First-principles data

Within GFN1-xTB (tight binding), diamond cubic Si (Fd-3m) (remark: without LO-TO splitting) is found to have a highest zone-center phonon of 440 cm⁻¹. As measured, Si (Fd-3m) has a highest zone-centre phonon of 521 cm⁻¹ (at room temperature, by Raman spectroscopy).